Calculated properties

DFT-PBEsol gives monoclinic Ru<sub>2</sub>CSi (space group P2<sub>1</sub>, monoclinic) a volume per atom of 11.9 Å^3/atom. DFT-r2SCAN predicts that KNbO3 (space group P4mm) (-2.25% uniaxial strain along [110]) has a volume per atom of 12.9 Å^3/atom. When unstrained KNbO3 (P4mm) is measured, the volume is 12.98 Å³/atom (diffraction). PBE+U gives tetragonal EuIr<sub>4</sub>P<sub>4</sub> (space group P4<sub>2</sub>/nmc, tetragonal) a volume per atom of 16.2 Å^3/atom. PET-OMat-S (machine-learned potential) predicts that hexagonal NbN (space group P6<sub>3</sub>mc, hexagonal) has a volume per atom of 13.4 Å^3/atom. When NbN (Fm-3m) is measured, the volume is 10.57 Å³/atom (diffraction). DFT-PBEsol predicts that In2GaNAs2 (space group P3m1) has a volume per atom of 21.8 Å^3/atom. DFT (LDA) gives orthorhombic ordered Sn<sub>0.125</sub>Ge<sub>0.875</sub> (space group Pmm2, orthorhombic) a volume per atom of 23.2 Å^3/atom. DFT-PBE gives tetragonal Ba<sub>2</sub>TiSnO<sub>6</sub> (space group P4/mmm, tetragonal) (+1.5% biaxial strain in the (001) plane) a volume per atom of 14.2 Å^3/atom. DFT-PBE predicts that trigonal CdTaSb<sub>2</sub> (space group P3m1, trigonal) has a volume per atom of 31.1 Å^3/atom. MACE-MPA-0 (machine-learned potential) predicts that tetragonal Sr<sub>2</sub>TiNbO<sub>6</sub> (space group I4/m, tetragonal) (-1.5% biaxial strain in the (001) plane) has a volume per atom of 12.7 Å^3/atom. PET-OMat-S (machine-learned potential) gives orthorhombic AgGa<sub>2</sub>As<sub>2</sub> (space group Cmmm, orthorhombic) a volume per atom of 20.2 Å^3/atom. DFT-PBE gives Pt3PdSi4 (space group Pm) (+1.2% biaxial strain in the (100) plane) a volume per atom of 15.6 Å^3/atom. GFN1-xTB (tight binding) predicts that trigonal TiSSe (space group P-3m1, trigonal) (-2% uniaxial strain along [1-100]) (remark: doubtful: it relaxed to a cell whose proportions differ from the given one's by over 8%) has a volume per atom of 18.0 Å^3/atom. DFT-PBE gives orthorhombic KLaZr<sub>2</sub>O<sub>6</sub> (space group Pmm2, orthorhombic) (at 6 GPa) a volume per atom of 13.9 Å^3/atom. DFT (LDA) predicts that trigonal CrMoN<sub>2</sub> (space group P-3m1, trigonal) (P-3m1 order with 62% unlike pairs) (remark: doubtful: the cells may differ in a second way, such as a distortion that only some of them made, so their differences needn't come from the stated change) has a volume per atom of 8.8 Å^3/atom. DFT-PBEsol gives Pb2SSe (space group R-3m) a volume per atom of 26.9 Å^3/atom. CHGNet 0.3.0 (machine-learned potential) predicts that tetragonal Ba<sub>2</sub>TaZrO<sub>6</sub> (space group P4/mmm, tetragonal) (at 2.5 GPa) has a volume per atom of 14.5 Å^3/atom. DFT-PBEsol predicts that tetragonal KLuIrO<sub>4</sub> (space group I4mm, tetragonal) has a volume per atom of 12.7 Å^3/atom. DFT-r2SCAN predicts that Sr2TiIrO6 (space group P4/mmm) has a volume per atom of 12.2 Å^3/atom. DFT (LDA) gives trigonal Cd<sub>2</sub>Sb<sub>2</sub>Te<sub>5</sub> (space group P-3m1, trigonal) (+1.5% uniaxial strain along [11-20]) a volume per atom of 29.2 Å^3/atom. SevenNet-l3i5 (machine-learned potential) gives trigonal SrSn<sub>2</sub>Sb<sub>2</sub> (space group P-3m1, trigonal) a volume per atom of 34.0 Å^3/atom. DFT-PBE gives hexagonal NbSiC<sub>2</sub> (space group P6<sub>3</sub>mc, hexagonal) (at 4 GPa) a volume per atom of 12.2 Å^3/atom. MACE-MPA-0+D3(BJ) (machine-learned potential) predicts that β-Sn3N4 (space group P63/m) has a volume per atom of 16.8 Å^3/atom. PET-MAD-S 1.6 (machine-learned potential) gives rhombohedral ordered Zr<sub>0.5</sub>Ti<sub>0.5</sub>Ge (space group R-3m, rhombohedral) (+0.8% uniaxial strain along [0001]) a volume per atom of 18.8 Å^3/atom. DFT-PBEsol gives hexagonal Ta<sub>5</sub>MoN<sub>6</sub> (space group P-6m2, hexagonal) (+2.4% biaxial strain in the (0001) plane) a volume per atom of 11.0 Å^3/atom. MACE-MPA-0 (machine-learned potential) predicts that orthorhombic Ti<sub>2</sub>MoN<sub>3</sub> (space group Immm, orthorhombic) (at 8 GPa) has a volume per atom of 9.5 Å^3/atom. DFT-PBE predicts that Li2TaNbO6 (space group C2/m) has a volume per atom of 12.6 Å^3/atom. PET-OMat-S+D3(BJ) (machine-learned potential) gives monoclinic HfZrS<sub>2</sub>Se<sub>2</sub> (space group Pm, monoclinic) (+0.8% uniaxial strain along [010]) a volume per atom of 23.1 Å^3/atom. DFT-PBEsol predicts that B-type Sc<sub>2</sub>O<sub>3</sub> (space group C2/m, monoclinic) (+3% uniaxial strain along [001]) has a volume per atom of 11.1 Å^3/atom. When unstrained Sc2O3 (Ia-3) is measured, the volume is 11.92 Å³/atom (diffraction). PBE+U predicts that trigonal NaAgCrF<sub>6</sub> (space group P321, trigonal) has a volume per atom of 14.3 Å^3/atom. DFT-PBE gives LiLaBi2O7 (space group I-4m2) a volume per atom of 16.3 Å^3/atom. PET-MAD-S 1.6 (machine-learned potential) gives monoclinic SnGe<sub>2</sub>C<sub>3</sub> (space group Cm, monoclinic) a volume per atom of 13.3 Å^3/atom. MACE-MPA-0 (machine-learned potential) gives rhombohedral BiRuO<sub>3</sub> (space group R3c, rhombohedral) (-1.5% uniaxial strain along [0001]) a volume per atom of 12.7 Å^3/atom.